{"formula": "monoclinic Cu4HfSnO8", "sg": "P2/m, no. 10", "case": "same cell size and shape as Cd4HfSnO8", "xc": "PBE", "density of electronic states g(E) within roughly 0.4 eV on either side of the Fermi level [states/eV per atom]": 0.750, "spin polarization near the Fermi level [%]": -6.19, "largest atomic spin magnetic moment [Bohr magnetons]": 0.257}
{"formula": "orthorhombic ordered PdGe0.25Si0.75", "sg": "Pmc21, no. 26", "xc": "PBEsol", "density of electronic states g(E) within roughly 0.4 eV on either side of the Fermi level [states/eV per atom]": 0.264}
{"formula": "orthorhombic MnTe", "sg": "Cmcm, no. 63", "case": "ε_[010] = -2.4%, uniaxial", "xc": "PBE", "density of electronic states g(E) within roughly 0.4 eV on either side of the Fermi level [states/eV per atom]": 0.546, "largest atomic spin magnetic moment [Bohr magnetons]": 4.180, "observed": "unstrained MnTe (hexagonal NiAs type, P63/mmc): ordered moment 4.8 μB (for Mn, neutron diffraction)"}
{"formula": "hexagonal TaNbTiN3", "sg": "P-6m2, no. 187", "case": "ε_[11-20] = +1%, uniaxial", "xc": "PBE", "density of electronic states g(E) within roughly 0.4 eV on either side of the Fermi level [states/eV per atom]": 0.366, "elastic strain energy [meV atom⁻¹]": 1.587, "uniaxial tensile stress (negative in compression) [GPa]": 4.869}
{"formula": "tetragonal Hf2NbN3", "sg": "I4/mmm, no. 139", "xc": "PBEsol", "remark": "doubtful", "density of electronic states g(E) within roughly 0.4 eV on either side of the Fermi level [states/eV per atom]": 0.364}
{"formula": "HfZr2TiSe8", "sg": "R3m", "xc": "PBEsol", "density of electronic states g(E) within roughly 0.4 eV on either side of the Fermi level [states/eV per atom]": 0.415}
{"formula": "orthorhombic Fe6Co5Ni", "sg": "Pmmm, no. 47", "xc": "r2SCAN", "density of electronic states g(E) within roughly 0.4 eV on either side of the Fermi level [states/eV per atom]": 0.546, "spin polarization near the Fermi level [%]": -52.76, "largest atomic spin magnetic moment [Bohr magnetons]": 3.099}
{"formula": "TaMo3S5Se3", "sg": "Pm", "case": "-0.75% uniaxial strain along [001]", "xc": "GFN1-xTB (tight binding)", "density of electronic states g(E) within roughly 0.4 eV on either side of the Fermi level [states/eV per atom]": 0.287, "elastic strain energy [meV atom⁻¹]": 0.311, "uniaxial tensile stress (negative in compression) [GPa]": -0.709}
{"formula": "CdNiO2", "sg": "Fd-3m", "xc": "PW91", "remark": "doubtful", "density of electronic states g(E) within roughly 0.4 eV on either side of the Fermi level [states/eV per atom]": 0.162, "spin polarization near the Fermi level [%]": -8.71}
{"formula": "Co3Pt2Si10", "sg": "I4/mmm", "case": "on the lattice of Co3Ni2Si10", "xc": "r2SCAN", "density of electronic states g(E) within roughly 0.4 eV on either side of the Fermi level [states/eV per atom]": 0.186}
{"formula": "orthorhombic InVSe4", "sg": "Pmn21, no. 31", "xc": "LDA", "remark": "doubtful: the average over energy may be far from the value at the Fermi level itself, and can even change the other way", "density of electronic states g(E) within roughly 0.4 eV on either side of the Fermi level [states/eV per atom]": 0.570}
{"formula": "orthorhombic Au3CuSn4", "sg": "Pmma, no. 51", "case": "ε_[001] = +2%, uniaxial", "xc": "PBEsol", "density of electronic states g(E) within roughly 0.4 eV on either side of the Fermi level [states/eV per atom]": 0.367}
{"formula": "CoNiSi4", "sg": "R-3m", "xc": "MS2", "density of electronic states g(E) within roughly 0.4 eV on either side of the Fermi level [states/eV per atom]": 0.200}
{"formula": "trigonal ordered W0.5Mo0.5N", "sg": "P3m1, no. 156", "case": "ε_biax = -1.2% in the (0001) plane", "xc": "PBE", "density of electronic states g(E) within roughly 0.4 eV on either side of the Fermi level [states/eV per atom]": 0.677, "elastic strain energy [meV atom⁻¹]": 4.076, "mean in-plane normal stress in the tension-positive convention [GPa]": -4.866}
{"formula": "hexagonal Eu4Ag3InAs4", "sg": "P-6m2, no. 187", "case": "at 1 gigapascals", "xc": "RPBE", "remark": "doubtful", "density of electronic states g(E) within roughly 0.4 eV on either side of the Fermi level [states/eV per atom]": 0.289, "spin polarization near the Fermi level [%]": 22.85}
{"formula": "trigonal TaW3Mo2N6", "sg": "P3m1, no. 156", "xc": "PBEsol", "density of electronic states g(E) within roughly 0.4 eV on either side of the Fermi level [states/eV per atom]": 0.488}
{"formula": "orthorhombic HfNbTi2O8", "sg": "Cmm2, no. 35", "xc": "PBEsol", "remark": "doubtful", "density of electronic states g(E) within roughly 0.4 eV on either side of the Fermi level [states/eV per atom]": 0.346, "spin polarization near the Fermi level [%]": 38.02, "largest atomic spin magnetic moment [Bohr magnetons]": 0.282}
{"formula": "monoclinic Cu5CdO6", "sg": "Cm, no. 8", "xc": "r2SCAN", "density of electronic states g(E) within roughly 0.4 eV on either side of the Fermi level [states/eV per atom]": 0.466}
{"formula": "trigonal As2AlB3N6", "sg": "P3m1, no. 156", "xc": "GFN1-xTB (tight binding)", "density of electronic states g(E) within roughly 0.4 eV on either side of the Fermi level [states/eV per atom]": 0.238}
{"formula": "monoclinic ordered W0.5Mo0.5Se0.25Te1.75", "sg": "Pm, no. 6", "case": "[010]–[001] shear strain: +6.75%", "xc": "LDA", "density of electronic states g(E) within roughly 0.4 eV on either side of the Fermi level [states/eV per atom]": 0.315}
{"formula": "orthorhombic PdSbI", "sg": "Pca21, no. 29", "case": "ε_biax = -4.5% in the (001) plane", "xc": "r2SCAN+rVV10", "density of electronic states g(E) within roughly 0.4 eV on either side of the Fermi level [states/eV per atom]": 0.450}
{"formula": "orthorhombic Mg10ZnAs", "sg": "Amm2, no. 38", "xc": "r2SCAN+rVV10", "density of electronic states g(E) within roughly 0.4 eV on either side of the Fermi level [states/eV per atom]": 0.353}
{"formula": "Pd2Na", "sg": "P63/mmc", "xc": "WC", "density of electronic states g(E) within roughly 0.4 eV on either side of the Fermi level [states/eV per atom]": 0.633}
{"formula": "orthorhombic HfNbO4", "sg": "Pmn21, no. 31", "xc": "PBEsol", "density of electronic states g(E) within roughly 0.4 eV on either side of the Fermi level [states/eV per atom]": 0.386}
{"formula": "hexagonal TaNb5N6", "sg": "P-62m, no. 189", "xc": "AM05", "density of electronic states g(E) within roughly 0.4 eV on either side of the Fermi level [states/eV per atom]": 0.202}
{"formula": "monoclinic Sn2SiGe3", "sg": "Cm, no. 8", "case": "uniaxial ε_[010] = +1.5%, ε⊥ = 0", "xc": "PBEsol", "density of electronic states g(E) within roughly 0.4 eV on either side of the Fermi level [states/eV per atom]": 0.122, "elastic strain energy [meV atom⁻¹]": 1.767, "uniaxial tensile stress (negative in compression) [GPa]": 1.575}
{"formula": "monoclinic ordered W0.75Mo0.25Si2", "sg": "P2/m, no. 10", "xc": "r2SCAN", "density of electronic states g(E) within roughly 0.4 eV on either side of the Fermi level [states/eV per atom]": 0.097}
{"formula": "monoclinic ordered Hf0.5Ti0.5Si2", "sg": "P2/c, no. 13", "xc": "BLYP", "density of electronic states g(E) within roughly 0.4 eV on either side of the Fermi level [states/eV per atom]": 0.343}
{"formula": "monoclinic ordered Hf0.5Zr0.5N", "sg": "C2/m, no. 12", "xc": "PBE", "density of electronic states g(E) within roughly 0.4 eV on either side of the Fermi level [states/eV per atom]": 0.309}
{"formula": "trigonal Ba3P2As4I4", "sg": "P3m1, no. 156", "xc": "SCAN", "density of electronic states g(E) within roughly 0.4 eV on either side of the Fermi level [states/eV per atom]": 0.620}
{"formula": "rhombohedral Nb3Mo3Co7", "sg": "R3m, no. 160", "case": "uniaxial ε_[0001] = +2%, ε⊥ = 0", "xc": "LDA", "density of electronic states g(E) within roughly 0.4 eV on either side of the Fermi level [states/eV per atom]": 1.221, "elastic strain energy [meV atom⁻¹]": 7.335, "uniaxial tensile stress (negative in compression) [GPa]": 9.617}
{"formula": "CoCuTe4", "sg": "P21/c", "case": "+3% biaxial strain in the (001) plane, other dimensions held", "xc": "LDA", "density of electronic states g(E) within roughly 0.4 eV on either side of the Fermi level [states/eV per atom]": 0.467, "elastic strain energy [meV atom⁻¹]": 25.75, "mean in-plane normal stress in the tension-positive convention [GPa]": 5.974}